How well do first-principles methods describe C16H23NO8 (P1)?

Volume: calculated: r2SCAN+rVV10 8.43 Å³/atom | lab: 9.02 Å³/atom (100 K, diffraction)